DFT results

Task: estimate the DFT-HSE06 result for tetragonal LaNiPdSb2(100) in P4/nmm (slab thickness = 9.1 Å).
Answer: density of states within about 0.2 eV of the Fermi level 0.405 states/eV per atom

Q: What does DFT-r2SCAN give for tetragonal Ag2Cu7(101) in I4/mmm (slab thickness = 10.9 Å)?
A: The surface energy is 1.51 J/m2.

Task: estimate the HSEsol result for tetragonal Ga2LaPdRh in I-4m2.
Answer: density of states within about 0.4 eV of the Fermi level 0.446 states/eV per atom

Q: What does DFT-HSE06 give for oxygen on the nitrogen site (site 8 of 8) in monoclinic Ga4In3N8Sc in Pm (sublattice concentration 1/16)?
A: The calculated widest gap near the Fermi level is 1.199 eV and the calculated gap between filled and empty levels is 0.000 eV.

Q: What does DFT-r2SCAN give for trigonal Co3RhRu2(11-20) in P3m1 (slab thickness = 3.9 Å)?
A: The density of states within about 0.2 eV of the Fermi level is 0.945 states/eV per atom, the spin polarisation near the Fermi level is -30.38 % and the largest spin moment on one atom is 2.197 μB.

Q: What does DD-RSH-CAM give for Ba2BiTaO6 in R-3?
A: The calculated widest gap near the Fermi level is 4.337 eV and the calculated gap between filled and empty levels is 4.337 eV.
As measured, Ba2BiTaO6 (R-3) has a band gap of 3.2 eV (film, 40 nm, optical absorption).

Task: estimate the DFT-PBEsol result for WNi2 in Immm.
Answer: bulk modulus 279 GPa

Task: estimate the HISS result for rhombohedral Cu2MgPtSc4(10-10) in R-3m (slab thickness = 6.7 Å).
Answer: calculated band gap 0.00 eV